DFT results

DFT (PBEsol) run on Fr2AsOF5 in I4mm, at 6 GPa finished: volume = 17.5 Å^3/atom
PET-MAD-S 1.6 (machine-learned potential) run on Pd in Im-3m finished: volume = 15.1 Å^3/atom [measured: Pd (Fm-3m): volume = 14.71 Å³/atom (diffraction)]